Simulation summary

With PET-OMAD-S (machine-learned potential), we obtain for rock-salt ScS (Fm-3m) (+1.5% biaxial strain in the (110) plane, other dimensions held) a lowest zone-center optical phonon frequency (negative if imaginary) of 305.1 cm-1.

Calculations on LiMg2Ag (Fm-3m) with MACE-MPA-0 (machine-learned potential) yield a VRH shear modulus G of 23.48 GPa, a Hill-averaged Young's modulus of 59.12 GPa, an elastic constant C11 of 55.83 GPa, an elastic constant C12 of 33.35 GPa, an elastic constant C44 of 38.27 GPa and an isotropic Poisson ratio (VRH) of 0.259.

Calculations on Ge2Sb2Te5 (R3m, rhombohedral) with DFT (LDA) yield an average volume per atom of 29.3 Å³ per atom.

With DFT-PBE, we obtain for Ti5CN4 (R-3m, rhombohedral) a formation enthalpy of -1.58 eV per atom.

With PET-MAD-S 1.6 (machine-learned potential), we obtain for YSc2AlN4 (Cm, monoclinic) an average volume per atom of 11.4 Å³ per atom.

Calculations on a nanosheet of SnPbSSe (+1.5% biaxial strain in its plane) with GLLB-SC yield a theoretical bandgap of 2.39 eV.

Calculations on In (I41/amd, tetragonal) with DFT-PBE (remark: doubtful) yield a ρ_calc of 6.758 g/cm3. As measured, In (face-centred tetragonal, I4/mmm) has a density of 7.31 g/cm³ (293 K).

With DFT-PBE, we obtain for Ru2CO (P-6m2, hexagonal) (remark: doubtful: it includes the strain energy of another functional's geometry) a formation enthalpy of 0.26 eV per atom.

Calculations on L10 NiFe (-2.4% biaxial strain in the (001) plane) with DFT-PBEsol yield a perpendicular strain ε⊥ along the (001) normal of 2.353 %.

With HSE06@PBE, we obtain for HfO2 (P42/nmc) (-1.2% biaxial strain in the (001) plane) a theoretical bandgap of 6.31 eV. Measurements on HfO2 (phase not stated) find a band gap of 6.0 eV (gate dielectric).

With PBE+D3(BJ), we obtain for ZrPCl (P3m1, trigonal) (+1.6% biaxial strain in the (0001) plane, other dimensions held) a nearest-neighbor distance averaged over all atoms of 2.588 Å, a shortest bond length from Zr to its first coordination sphere of 2.515 Å and a largest Zr–ligand distance in the first coordination shell of 2.734 Å.

Calculations on YSc3O6 (R3, rhombohedral) with DFT-PBEsol yield an average volume per atom of 12.5 Å³ per atom.

Calculations on PtPb4 (Ccce, orthorhombic) with DFT (r2SCAN) yield a ρ_calc of 12.21 g/cm3, a nearest-neighbor distance averaged over all atoms of 2.896 Å, a lattice parameter a of 6.755 Å, a length of lattice vector b of 12.25 Å, a unit cell dimension c of 6.734 Å and a ⟨d⟩ from the Pb site to its 4 NNs of 3.102 Å.

Calculations on In2AlP2Sb (Imm2) with DFT-PBEsol yield a formation enthalpy of -0.18 eV per atom.

Calculations on BeGa2O4 (P21/m, monoclinic) (+1.2% biaxial strain in the (001) plane) with WC yield a strain-induced change in total energy of 2.063 meV/atom and an average in-plane stress (tensile positive) of 2.369 GPa.

With DFT (r2SCAN), we obtain for spinel Sn3N4 (remark: doubtful) a total-energy difference E − E_P63/m of -130.6 meV/atom.

Calculations on Sr2TiMnO6 (P4/mmm) with DFT-PBEsol (remark: not the ground state) yield a maximum atom-resolved spin moment of 2.570 Bohr magnetons.

With PET-OMat-S (machine-learned potential), we obtain for mohite (Cu2SnS3) an average volume per atom of 20.4 Å³ per atom. Experimentally, it has a volume of 20.11 Å³/atom (diffraction).

With PBE+D3(BJ), we obtain for Sr2NBr (R-3m, rhombohedral) a formation enthalpy of -1.49 eV per atom.

Calculations on HfTiZr2O8 (I-42m, tetragonal) (+2.25% biaxial strain in the (001) plane) with PET-OMat-S (machine-learned potential) yield a strain-induced change in total energy of 16.08 meV/atom and an average in-plane stress (tensile positive) of 9.887 GPa.

Calculations on ZrMoN2 (P-3m1, trigonal) (+1.5% biaxial strain in the (11-20) plane) with DFT-PBE yield a lattice parameter a of 2.995 Å, a unit cell dimension c of 5.932 Å, a ρ_calc of 7.856 g/cm3, a nearest-neighbor distance averaged over all atoms of 2.241 Å, a shortest bond length from Mo to its first coordination sphere of 2.212 Å and a largest Mo–ligand distance in the first coordination shell of 2.218 Å.

Calculations on Ag2SnCl6 (Fm-3m) with HSE06@PBE yield a theoretical lowest direct bandgap of 2.960 eV.

Calculations on InN (F-43m) with GFN1-xTB (tight binding) yield a shear sound speed (polycrystalline) of 2.232 km/s and a Debye temperature from elastic constants of 287.4 K. Experiment gives InN (P63mc) a Debye temperature of 660 K (calorimetric, fit over narrow temperature range, heat capacity Debye fit).

Calculations on CoNiSi2Ge2 (R-3m, rhombohedral) with revTPSS yield a DOS at the Fermi level of 0.199 states/eV per atom.

With PBE+D3, we obtain for cubic K3Sb (Fm-3m, cubic) (at 1 GPa) (remark: doubtful) a mh* (harmonic average over directions) of 0.523 mₑ.

Calculations on wurtzite ZnS (P63mc) (+0.8% uniaxial strain along [11-20]) with DFT (LDA) yield a lowest zone-center optical phonon frequency (negative if imaginary) of 60.45 cm-1.

With PET-OMAD-S (machine-learned potential), we obtain for MoN (P63/mmc) (-0.8% biaxial strain in the (0001) plane) a lowest zone-center optical phonon frequency (negative if imaginary) of 120.0 cm-1.

Calculations on Co2Ni2AlSi7 (Fmm2, orthorhombic) with DFT-PBEsol (remark: doubtful: it includes the strain energy of another functional's geometry) yield a formation enthalpy of -0.55 eV per atom.

Calculations on Li7TaO6 (R3) (+4.5% uniaxial strain along [0001]) with DFT (LDA) yield an electron band mass of 2.04 mₑ.

Calculations on BaNCTeCl (P21/m, monoclinic) (+1.2% biaxial strain in the (100) plane) with HSE06@PBE yield a theoretical bandgap of 3.58 eV.

With PW91, we obtain for HfZrC2O8 (I-4m2, tetragonal) (at 1.5 GPa) an electron band mass of 1.73 mₑ.

Calculations on Ge2BiSbS5 (R3m, rhombohedral) (+3% uniaxial strain along [1-100]) with rev-vdW-DF2 yield an average volume per atom of 23.7 Å³ per atom.